ordered Na₂AuSb₀.₅As₀.₅ [No. 38] by HSE06@PBE → calculated min. direct gap 0.761 eV
SnNiF₄ [No. 15] by PBE+U → mean atomic volume 15.9 Å³/atom
bct tin [No. 139], I4/mmm starting geometry by DFT-PBEsol → mean atomic volume 26.1 Å³/atom [measured: volume = 29.51 Å³/atom (diffraction)]
MgSnO₂ [No. 25], at the lattice parameters of CdSnO₂ by HSE06@PBE → calculated band gap 2.28 eV
ordered W₀.₅Mo₀.₅S₂ [No. 187], biaxially strained by +1.5% in the (0001) plane by PBE+D3(BJ) → minimum optical phonon frequency ω_min at the Γ point (imaginary modes negative) 32.96 cm⁻¹
ordered Hf₀.₅Zr₀.₅O₂ [No. 65], [001] axis strained uniaxially by -0.8% by DFT-PBEsol → lattice parameter a 6.846 Å, cell parameter along the b axis 6.860 Å, unit-cell edge length c 3.194 Å, density 7.388 g/cc, average nearest-neighbor distance 2.079 Å, distance from oxygen to the closest atom in its first coordination shell 2.077 Å
HfNi₂Sb [No. 194], biaxially strained by +3% in the (112̄0) plane by DFT-PBE → mean atomic volume 16.4 Å³/atom
titanium orthosilicate (TiSiO₄) [No. 187], [11̄00] axis strained uniaxially by +1% by DFT (LDA) (remark: doubtful) → CBM effective mass 6.03 m_e